First-principles data

## silver tantalate (C2/m, #12), -1.6% biaxial strain in the (010) plane
r2SCAN meta-GGA results
static dielectric constant κ: 17
measured: unstrained AgTaO3 (R3c): static permittivity = 150 (powder, dielectric measurement at 1 MHz)

## In₂Ca₂Se₅ (P3̄m1, #164)
r2SCAN+D3(BJ) results
remark: without LO-TO splitting
maximum zone-center phonon frequency (no LO-TO splitting): 291 1/cm

## YO₂ (C2/m, #12)
r2SCAN meta-GGA results
mean atomic volume: 13 Å³/atom
measured: YO2 (P21/c): volume = 17.16 Å³/atom (diffraction)

## NaCl-type magnesium selenide
r2SCAN+D3(BJ) results
density: 4.274 g cm⁻³
mean nearest-neighbour (NN) spacing: 2.717 Å
lattice parameter a: 5.435 Å
average Mg-site bond length (2 nearest neighbors): 2.717 Å
measured: density = 4.21 g/cm³ (rock salt), a = 5.45 Å (rock-salt, 298 K)

## Ti₂Hf₂Se₅S₃ (P1, #1)
DFT-LDA results
remark: doubtful: it includes the strain energy of another functional's geometry
formation energy: -1.4 eV per atom

## Rh₅Ta (Cmmm, #65)
DFT (PBEsol) results
density of states N(E) averaged over approximately EF ± 0.2 eV: 0.810 states/eV per atom
arithmetic mean of the Voigt and Reuss shear moduli: 158.7 GPa
E_Hill: 402.0 GPa
Hill-averaged Poisson ratio: 0.267
polycrystalline longitudinal sound velocity: 6.031 km/s
isotropic aggregate VS: 3.401 km/s

## PbGeO₄ (I4̄m2, #119)
DFT (PBEsol) results
second-order elastic constant C33: 196.0 GPa
second-order elastic constant C44: 28.25 GPa
Hill-averaged Poisson ratio: 0.378
polycrystalline longitudinal sound velocity: 5.039 km/s
isotropic aggregate VS: 2.231 km/s
θD^el: 316.7 K

## Au7Pt (Fm-3m)
DFT (PBEsol) results
frequency of the lowest Γ-point optical mode (negative values denote imaginary frequencies): 60.15 1/cm
dimensionless electron–phonon coupling λel-ph: 0.139
electron mean free path λ (300 K): 34.02 nm

## La₂Cu₂GeAl (P6̄m2, #187), on the lattice of La2Cu2GeSn
DFT (PBEsol) results
density of states N(E) averaged over approximately EF ± 0.2 eV: 0.905 states/eV per atom
directionally averaged bare plasma frequency: 2.893 eV
bare in-plane plasma frequency ωp,ab: 3.133 eV
Drude plasma energy ħω_p along the c axis: 2.340 eV
(ρλ)_avg over directions: 17.15 10⁻¹⁶ Ω m²
ρλ figure of merit for basal-plane transport: 15.96 10⁻¹⁶ Ω m²

## Bi₄O₇ (P1̄, #2)
r2SCAN+D3(BJ)-ATM results
mean atomic volume: 15 Å³/atom
measured: volume = 15.47 Å³/atom (diffraction)

## SnMnNa₂S₄ (I4̄, #82)
HSE06 hybrid DFT results
remark: doubtful: it relaxed to a cell whose proportions differ from the given one's by over 8%
calculated E_gap: 3.1 eV
measured: NaSn0.5Mn0.5S2 (alloy, trigonal, R-3m): band gap = 0.7 eV

## InZn₂AgO₄ (I4̄2m, #121)
HSE06 hybrid DFT results
formation energy: -1.2 eV per atom

## Au₄ZrMg₂Ge (P4/mmm, #123), on the lattice of Mg2ZrRh4Ge
r2SCAN meta-GGA results
mean nearest-neighbour (NN) spacing: 2.672 Å
average Au-site bond length (14 nearest neighbors): 2.869 Å

## bismuth antimonate (I4₁/a, #88)
r2SCAN+D3(BJ) results
mean atomic volume: 13 Å³/atom
measured: BiSbO4 (C2/c): volume = 12.86 Å³/atom (293 K, diffraction)

## In₄TlI₄Br (Immm, #71)
DFT (PBEsol) results
mean atomic volume: 39 Å³/atom

## KC₂O₂ (C2/m, #12), on the lattice of RbC2O2
HSE06 hybrid DFT results
calculated E_gap: 4.3 eV